First-principles data

We ran DFT-r2SCAN on Gd2Mo3O12 (P-421m) (remark: doubtful: it includes the strain energy of another functional's geometry) and found that its formation energy is -2.73 eV per atom.

When the (110) surface of Sr2SnO4 (Cmce) (7.8 Å film) is calculated with HISS, the theoretical smallest direct gap is 4.830 eV. In the lab, bulk Sr2SnO4 (Cmce) shows an optical gap of 4.6 eV (roughly, at an unstated temperature, by optical absorption).

We ran DFT-r2SCAN on the (110) face of tetragonal Cu1 Fe1 Pd2 (No. 123) (7.7 Å film) (remark: doubtful) and found that its spin polarisation near the Fermi level is -49.72 %.

We ran r²SCAN+D4 on substitutional La on the Ba site (La_Ba) in tetragonal Au1 Ba2 Sr1 (No. 123) (1 in 16) and found that its substitution energy is 0.21 eV.